DFT results

Q: What does PBEsol give for a (11-20) slab of YCoO3 (yttrium orthocobaltite) (space group R-3c) (8.0 Å slab)?
A: The surface formation energy is 1.34 J m-2.

Task: estimate the PBEsol+D3 result for a sheet of HgSbS3.
Answer: ionization energy 6.02 eV

Q: What does PBEsol give for a neutral Mg-on-La antisite defect in GaLaMg (space group P31m) (27 atoms per supercell)?
A: The mean outward relaxation of the nearest neighbours around the defect is -0.036 Å and the maximum host-atom displacement is 0.086 Å.

Q: What does r2SCAN+D3(BJ)-ATM give for Li3Al2GaO6 (space group C2/m)?
A: The bulk modulus is 155 GPa.

Task: estimate the r2SCAN result for a (100) slab of AlIn2As2Sb (space group Imm2) (4.4 Å slab).
Answer: surface formation energy 0.48 J m-2

Q: What does LDA give for the (110) surface of CoAgAl2 (space group P4/mmm) (4.0 Å film)?
A: The density of states within about 0.2 eV of the Fermi energy is 0.724 states/eV per atom, the near-E_F spin polarization is -6.55 % and the highest spin moment of any atom is 0.161 μ_B.

Q: What does PBEsol give for Pb substituting for Ga (site 3 of 4) in Ga4SbAs3 (space group P3m1) (1 in 16)?
A: The unit-cell edge length a is 4.132 Å, the cell parameter along the c axis is 13.52 Å, the average distance from the dopant site to its 4 nearest neighbors is 2.767 Å and the lattice volume change on a per-atom basis is 2.440 %.

Task: estimate the PBE result for a (11-20) slab of CoRh (space group P-6m2) (5.3 Å slab).
Answer: surface formation energy 2.28 J m-2

Q: What does B3LYP+D3(BJ) give for Ti2ZrHfO8 (space group I-4)?
A: The computed bandgap energy is 5.10 eV.

Q: What does PBE+D3(BJ) give for a neutral vacant Ga site in ordered In0.75Ga0.25Se (space group P3m1) (32 atoms per supercell) (remark: doubtful: the moment doesn't fit the electron count, so bands are partly filled on this k-mesh)?
A: The net spin magnetization integrated over the cell is 0.771 μ_B and the highest spin moment of any atom is 0.049 μ_B.

Q: What does RPBE give for a (001) slab of orthorhombic nickel monogermanide (space group Pnma) (8.6 Å slab)?
A: The computed bandgap energy is 0.00 eV.

Q: What does MACE-MPA-0+D3(BJ) (machine-learned potential) give for a (010) slab of ferroelectric sodium nitrite (10.8 Å slab)?
A: The surface formation energy is 0.55 J m-2.

Task: estimate the HSE06 result for layered perovskite Sr2MoO4 (space group I4/mmm).
Answer: computed bandgap energy 0.00 eV
When it is measured, the band gap is 0 eV (a metal, no gap).

Task: estimate the r2SCAN result for a (11-20) slab of ordered Ta0.5Nb0.5C (space group R-3m) (6.3 Å slab).
Answer: WF 4.06 eV

Q: What does rSCAN give for a (11-20) slab of Al3BAs4 (space group R3m) (9.6 Å slab)?
A: The ionization energy is 5.23 eV.

Q: What does PBEsol give for a (110) slab of CaHF (calcium fluoride hydride) (space group F-43m) (7.6 Å slab)?
A: The surface formation energy is 0.59 J m-2.

Task: estimate the PBE+D3(BJ) result for a sheet of ZrHfS2Te2 (space group Pm) (1L).
Answer: cleaving energy 0.44 J m-2

Q: What does LDA give for a sheet of ordered WSe1.5S0.5 (space group Cm) (1L)?
A: The EA is 3.86 eV.

Task: estimate the rSCAN result for GaBAl2N2P2 (space group Pm) (remark: doubtful: it includes the strain energy of another functional's geometry).
Answer: ΔH_mix relative to GaAlNP (Pmc21) and BAlNP (Pmc21) 41.94 meV atom⁻¹

Q: What does WC give for the (100) surface of Y2Si3N4O3 (space group P-421m) (3.8 Å film)?
A: The surface formation energy is 1.95 J m-2.

Q: What does LDA give for ordered Zr0.5Ti0.5Si2 (space group F222) (remark: doubtful: it includes the strain energy of another functional's geometry)?
A: The formation energy is -0.59 eV per atom.

Task: estimate the PBEsol result for HfLi7NaO6 (space group P1).
Answer: mean Na–neighbor distance (4 nearest neighbors) 2.204 Å

Task: estimate the PBE result for Ga3Te4 (space group Fd-3m).
Answer: bulk modulus 43 GPa

Q: What does PBEsol give for PbCsBrCl2 perovskite (space group P4/mmm)?
A: The shear sound speed (polycrystalline) is 1.477 km/s and the Θ_D (elastic) is 147.6 K.